First-principles data

crystal & space group & case & functional & remark & calculated smallest direct gap [eV] & experiment \\
\hline
α-Si3N4 & P31c & -0.8% equibiaxial strain in (10-10) & HSE06@PBE & - & 6.078 & unstrained Si3N4 (P31c): optical gap 5.6 eV (powder, diffuse reflectance edge) \\
NbTaLi2O6 & R-3 & - & DFT (LDA) & - & 2.825 & - \\
Cu2SrO2 & I41/amd & - & DFT (LDA) & - & 1.746 & band gap 3.2 eV (p-type) \\
tetragonal PbTiO3 & P4mm & -1.6% biaxial strain in the (001) plane & revTPSS & doubtful: it relaxed to a cell whose proportions differ from the given one's by over 8% & 2.058 & - \\
Sn2SSe & Amm2 & under biaxial strain of -1.5% in the (001) plane, other dimensions fixed & rev-vdW-DF2 & doubtful: the gap is so narrow that the bands may be crossed or inverted & 0.827 & - \\
TiSiO4 & C2/m & ε_[010] = +1.5%, uniaxial & DFT (r2SCAN) & - & 3.152 & - \\
PtSe2 & - & sheet, uniaxial strain of +1% in the sheet plane, transverse to the shortest primitive vector, no Poisson relaxation & HSEsol & - & 2.129 & - \\
Zn2SSe & P-4m2 & - & GW (G0W0@PBE) & - & 2.291 & - \\
GaInSc2O6 & P-3m1 & ε_[11-20] = -1.5%, uniaxial & DFT (PBEsol) & - & 1.914 & - \\
SiGe & Pmna & -2% equibiaxial strain in (001) & DFT (r2SCAN) & - & 0.837 & - \\
Al2PAs & R3m & +3% equibiaxial strain in (0001) & DFT (PBE) & - & 1.569 & - \\
SnZrBa2O6 & Fm-3m & - & HSE06@PBE & - & 6.131 & BaZr0.5Sn0.5O3 (alloy, Pm-3m): band gap 4.2 eV (UV-vis diffuse reflectance at room temperature) \\